## Hf₃Zr₂S₅Te₅ (No. 156), +1% (0001) biaxial strain
r2SCAN+D3(BJ) results
out-of-plane strain normal to (0001): -0.581 %

## Pt₂Si (No. 139)
PBE results
DOS within ~0.2 eV of E_F: 0.255 states/eV per atom
average electron speed at the Fermi level: 10.40 10⁵ m/s

## TaS₂, ultrathin sheet
r²SCAN results
vacuum work function: 5.1 eV

## Ge₂P₂Te, ultrathin sheet, strained -2.4% along both in-plane axes
PW91 results
DOS within ~0.2 eV of E_F: 0.365 states/eV per atom
ΔE vs. the undeformed cell: 13.89 meV atom⁻¹
mean normal membrane stress (tension positive): -4.279 N/m

## GeHgSTe (No. 123)
PBEsol results
cell volume per atom: 24 Å³/atom

## LiI (No. 225)
PBE results
cell volume per atom: 28 Å³/atom
measured: volume = 27.00 Å³/atom (diffraction)

## Al (Fm-3m)
PBE results
remark: doubtful
average electron speed at the Fermi level: 14.40 10⁵ m/s

## CuPt-ordered GaAlAs₂ (No. 160)
PBE results
Voigt–Reuss–Hill shear modulus: 40.29 GPa
aggregate Young's modulus Y (VRH): 99.94 GPa
Voigt-Reuss-Hill Poisson ratio ν_VRH: 0.240
empirically predicted hardness H_V: 6.083 GPa
speed of sound (longitudinal, polycrystalline): 5.213 km/s